First-principles data

LDA+SOC gives CrRu3 [P63/mmc] a density of states within about 0.2 eV of the Fermi level of 1.048 states/eV per atom.
HSE06+D3(BJ) predicts that black P [Cmce] (remark: doubtful) has a computed band gap of 0.40 eV. Experiment gives P (Cmce) a band gap of 0.3 eV (orthorhombic layered black phosphorus, electrical measurements).
PBEsol predicts that a (11-20)-oriented film of titanium gallium nitride (Ti<sub>2</sub>GaN) (about 9 Å thick (on the ordered crystal's own axes)) has a lattice constant a of 5.136 Å, a lattice constant b of 6.875 Å, a mean distance to the nearest neighbour of 2.167 Å and a height between the outermost atoms of 7.320 Å.
HSE06 gives P substituting for O in Fe3O4 [I41/amd] (1 in 16) (remark: doubtful: it includes the strain energy of another functional's geometry) a substitution energy of 6.01 eV.